Computed values

compound & space group & system & method & remark & computed VBM–CBM gap [eV] & expt. \\
\hline
TiW$_{3}$(010) & Immm & film thickness 4.4 Å & HSEsol & - & 0.00 & - \\
Mg$_{2}$CdTe$_{3}$(010) & Cc & film thickness 6.8 Å & HISS & - & 3.13 & - \\
Sr2Pd2Ga & - & (100) film, about 10 Å thick (on the ordered crystal's own axes) & DFT-HSE06 & - & 0.00 & - \\
In2BiSb & P4mm & - & DFT (LDA) & - & 0.00 & - \\
Ni5Cu4 & I4/mmm & (001) surface, 3.5 Å film & HSE12s & - & 0.00 & - \\
monoclinic Al1 Ga2 In1 P3 Sb1 & #6 & - & GAM & - & 0.40 & - \\
Ca$_{2}$Ti$_{3}$O$_{8}$(110) & C2/m & film thickness 5.2 Å & DFT-r2SCAN & - & 3.32 & - \\
FeCo2 & C2/m & (110) surface, 3.4 Å film & DFT-HSE06 & - & 0.00 & - \\
Ba4InO & - & (001) film, about 9 Å thick (on the ordered crystal's own axes), with Pb for the outermost Ba & mBEEF & - & 0.00 & - \\
Bi4Sb2Se4Te5 & Cm & - & DFT (LDA) & doubtful: the gap is so narrow that the bands may be crossed or inverted & 0.14 & - \\
Co$_{8}$Au & I4/mmm & - & HISS & - & 0.00 & - \\
InGa$_{4}$Sb$_{5}$(100) & Imm2 & film thickness 6.6 Å & DFT-HSE06 & - & 0.61 & - \\
CsGaBiH & P3m1 & - & DFT-HSE06 & - & 0.31 & - \\
AgBiOS & P4/nmm & - & DD-r2SCANH & - & 1.35 & band gap = 1.5 eV (tetragonal ZrSiCuAs type, powder, diffuse reflectance UV-Vis) \\
MnIr3 & P63/mmc & - & DFT (LDA) & not the ground state & 0.00 & - \\
TiNb$_{4}$(100) & C2/m & film thickness 20.2 Å & DFT-HSE06 & - & 0.00 & - \\
BiSbS3 & C2/m & - & GLLB-SC & - & 1.94 & - \\
PdSeS & P3m1 & 2D sheet, N = 3 layers & r2SCAN-L & - & 0.00 & bulk PdSeS (PdS2 type): band gap = 0.65 eV \\
Sr-åkermanite (Sr2MgSi2O7) & P-421m & - & DFT-HSE06 & - & 6.31 & optical gap = 7.29 eV (powder, 10 K, host exciton peak in synchrotron VUV excitation spectrum) \\
Rb$_{2}$Cu$_{2}$HfTe$_{4}$ & C222 & - & MN15 & - & 3.12 & - \\
Ba$_{4}$SnTe$_{3}$S$_{12}$ & Pm & - & HSEsol & - & 1.62 & - \\
Bi$_{2}$Sb$_{3}$GaTe$_{9}$ & Cm & - & DFT (LDA) & - & 0.00 & - \\
V$_{4}$InGaC$_{2}$(11$\bar{2}$0) & P$\bar{6}$m2 & film thickness 5.9 Å & DFT-PBEsol & - & 0.00 & - \\
iridium monosilicide(010) & P2$_{1}$/c & film thickness 20.5 Å & DFT-r2SCAN & - & 0.00 & - \\